tantalum titanium molybdenum selenide TaTiMo2Se8, two-dimensional (2D) nanosheet; LDA; theoretical electronic band gap 0.00 eV
Ga3N2As in I-4m2, -4.5% biaxial strain in the (100) plane, other dimensions held; AM05; theoretical electronic band gap 0.00 eV
orthorhombic cadmium zinc sulfide Cd3ZnS4 in Cmmm, constrained to the Cd3ZnSe4 lattice; AM05; theoretical electronic band gap 0.25 eV
tetragonal gallium aluminum phosphide Ga2Al3P5 in I-4m2; HSE06; theoretical electronic band gap 2.29 eV
AgZn3SbO6 in R-3c; r2SCAN; theoretical electronic band gap 0.89 eV
tetragonal tin silicide SnSi2 in I-4m2, ε_biax = +0.8% in the (110) plane; mBJ; theoretical electronic band gap 0.83 eV
InAl2F9 in P4/mmm; HSE06; theoretical electronic band gap 6.98 eV
cubic perovskite BaZrO3, uniaxial [111] strain of -0.8%; GW (G₀W₀@PBE); theoretical electronic band gap 4.61 eV; vs experimental value: unstrained BaZrO3 (cubic perovskite, Pm-3m): band gap = 5.33 eV
SnSSe in P3m1, -2.4% biaxial strain in the (0001) plane; LDA (remark: doubtful: the gap is so narrow that the bands may be crossed or inverted); theoretical electronic band gap 0.10 eV; vs experimental value: SnSSe (alloy, P-3m1): band gap = 1.59 eV (nanostructure, diffuse reflectance)
Pb3Ti2SnO9 in P4mm, -0.8% biaxial strain in the (001) plane; HSE06; theoretical electronic band gap 2.92 eV
rutile TiO2 in P42/mnm; PBE; theoretical electronic band gap 1.89 eV; vs experimental value: band gap = 3.02 eV (rutile, direct)
rhombohedral Al2PSb in R3m; HSE06@PBE; theoretical electronic band gap 1.00 eV
monoclinic Si2CGe in Pm, at 3 GPa; PW91; theoretical electronic band gap 0.00 eV
monoclinic BeCd4Se2Te3 in Cm, uniaxial [001] strain of +1%; PBEsol; theoretical electronic band gap 0.60 eV
Sn3GeSi2N8 in Pm; PBE0@PBE; theoretical electronic band gap 2.97 eV
rhombohedral lanthanum scandium sulfide LaScS3 in R3m, at 4.5 GPa; PBE; theoretical electronic band gap 1.08 eV